Computed values

When Ti4Co3CaO12 in Im-3 is calculated with PBE+U, the total magnetic moment per atom is 0.5 μB per atom.
When SnFe2PbO6 in P4/mmm is calculated with PBEsol+U, the total magnetic moment per atom is 0.8 μB per atom.
We ran rev-vdW-DF2 on ReVS2Te2 in P-6m2 and found that its total magnetic moment per atom is 0.1 μB per atom.
When Ni2H in R-3m is calculated with PBE, the total magnetic moment per atom is 0.1 μB per atom.
When CoNi3N in R3m is calculated with PBEsol, the total magnetic moment per atom is 0.1 μB per atom.
We ran PBE+rVV10L on VNbO4 in Cmmm (+2% biaxial strain in the (010) plane) and found that its total magnetic moment per atom is 0.3 μB per atom.
We ran LDA on CrMoSb4 in P2/m and found that its total magnetic moment per atom is 0.0 μB per atom.
We ran PBEsol on L10 NiFe in P4/mmm (-2% strain applied along the [110] axis) and found that its total magnetic moment per atom is 1.6 μB per atom. Experiment gives unstrained Fe0.5Ni0.5 (alloy, Fm-3m) a saturation moment per atom of 1.65 μB (magnetisation).
When hexagonal Dy2O3 is calculated with r2SCAN, the total magnetic moment per atom is 2.0 μB per atom.
When Cr2MgO4 in I4_1/amd (+3% (001) biaxial strain) is calculated with HSE06, the total magnetic moment per atom is 0.0 μB per atom.
We ran LDA on Ni4Co2FeMn in Pmm2 (+2% strain applied along the [100] axis) and found that its total magnetic moment per atom is 1.3 μB per atom.
We ran r2SCAN on NiPtCoFe in Pmm2 (+0.8% strain applied along the [010] axis) and found that its total magnetic moment per atom is 1.5 μB per atom. Experimentally, unstrained Fe0.25Co0.25Ni0.25Pt0.25 (alloy, Fm-3m) has a saturation moment per atom of 1.464 μB (magnetization isotherm at 50 K).
We ran TPSS on AgNi4Pt2Fe5 in Pmm2 and found that its total magnetic moment per atom is 1.4 μB per atom.
We ran LDA on NiPd2Co in P4/mmm (-1.5% (110) biaxial strain) and found that its total magnetic moment per atom is 0.8 μB per atom.
We ran PBE on Co3Fe3AsP2 in Pm and found that its total magnetic moment per atom is 0.7 μB per atom.
When ScGdO3 in Pnma (+3% strain applied along the [100] axis) is calculated with WC, the total magnetic moment per atom is 1.4 μB per atom.